- CsRbI2, (11-20) film, about 11 Å thick ({110} on the underlying cubic axes), with Na for the outermost Rb: DFT (PBE) E_vac − E_CBM 2.03 eV
- rhombohedral TiBr3 (space group R-3, no. 148), sheet, 1 layer: HSE06 hybrid DFT highest spin magnetic moment among all atomic sites 0.860 Bohr magnetons
- Ca2MgCdN2I2 (space group Cmm2): PET-OMat-S (machine-learned potential) atomic volume 26.7 Å³ per atom
- cubic CsI, (1 1 0)-oriented surface, 6.6 Å film: revPBE+D3 E_vac − E_CBM 1.43 eV; vs measured: CsI (Pm-3m): electron affinity = 0.1 eV
- monoclinic TaWS4 (space group Cm, no. 8), neutral Ta self-interstitial, 36-atom cell: r²SCAN+rVV10 average DOS within approximately ±0.4 eV of the Fermi level 0.114 states/eV per atom
- monoclinic K6Cl5Br (space group P2/m, no. 10): HSE06 hybrid DFT computed energy gap 5.94 eV
- AlB2N3 (space group Imm2), C substituting for N (4-fold site), 1 in 15: DFT (PBE) lattice constant a 2.712 Å, lattice parameter b 8.293 Å, c lattice constant 3.958 Å, average of the 2 shortest interatomic distances from the doping site 1.592 Å, per-atom volume change ΔV/V0 0.741 %
- Hg4CdSeTe4 (space group R3m), (11-20) surface, 6.8 Å film: DFT (PBEsol) surface energy 0.21 J/m^2
- trigonal Ga6PAs5 (space group P3m1, no. 156), neutral As vacancy (site 1 of 5), 36-atom cell: PBE+D3(BJ) (remark: doubtful) total spin magnetic moment of the cell 0.243 Bohr magnetons, highest spin magnetic moment among all atomic sites 0.022 Bohr magnetons
- rhombohedral ScSbSeTe2 (space group R3m, no. 160), sheet, 1 layer: rVV10 (remark: doubtful) ionisation energy 5.16 eV
- hexagonal TiMoS4 (space group P-6m2, no. 187), Sc substitutional on Ti, 1 in 4: r²SCAN+D3(BJ) average DOS within approximately ±0.4 eV of the Fermi level 0.160 states/eV per atom
- monoclinic Ni8GeSi7 (space group Cm, no. 8), Ag substitutional on Ni (site 4 of 6), 12.5% Ag: DFT-LDA average DOS within approximately ±0.4 eV of the Fermi level 0.334 states/eV per atom
- WMoGe2Si2 (space group C2/m), (100) surface, 4.0 Å film: DFT (PBE) E_vac − EF 4.46 eV
- rhombohedral SnSb2Se2Te2 (space group R-3m, no. 166): DFT-LDA average DOS within approximately ±0.4 eV of the Fermi level 0.398 states/eV per atom
- orthorhombic NbWIr2O8 (space group Cmmm, no. 65), neutral Ir vacancy, 24-atom cell, from the pure elements: optB88-vdW (remark: doubtful: it includes the strain energy of another functional's geometry) formation energy -0.22 eV
- orthorhombic MgSiN2 (space group Pna2_1, no. 33), neutral Si vacancy, 32-atom cell: DFT (PBEsol) average outward breathing displacement of the defect's nearest neighbours 0.226 Å, maximum host-atom displacement 0.289 Å
- orthorhombic Ta3Nb3Sn2 (space group Pmm2, no. 25): PET-OMat-S (machine-learned potential) formation enthalpy -0.11 eV/atom
- Mn2PtNi5 (space group P4/mmm), neutral Ni vacancy (next to 4 Mn and 8 Ni), 32-atom cell, from the pure elements: DFT (PBEsol) formation energy 2.10 eV
- cubic BaTiO3: DFT (PBEsol) atomic volume 12.7 Å³ per atom; vs measured: volume = 12.86 Å³/atom (diffraction)
- rhombohedral RbO3Br (space group R3m, no. 160), (11-20)-oriented surface, 9.2 Å film: PBE0@PBE ionisation energy 8.12 eV
- HfPtSeSTe2, sheet: rSCAN (remark: doubtful) average DOS within approximately ±0.4 eV of the Fermi level 0.206 states/eV per atom
- B2 FeCo (space group Pm-3m): DFT (PBE) average DOS within approximately ±0.2 eV of the Fermi level 0.678 states/eV per atom, Fermi velocity averaged over the Fermi surface 4.016 10⁵ m/s, spin polarization near EF -55.82 %, highest spin magnetic moment among all atomic sites 2.850 Bohr magnetons; vs measured: ordered moment = 3 μB (CuZn type, for Fe, ordered state)
- Sr2FeH6 (space group Fm-3m): DFT (PBEsol) formation enthalpy -0.58 eV/atom
- MnP2GeSe6, neutral Ge on the P site in a sheet, 30-atom cell: DFT (PBE) total spin magnetic moment of the cell 14 Bohr magnetons, highest spin magnetic moment among all atomic sites 4.373 Bohr magnetons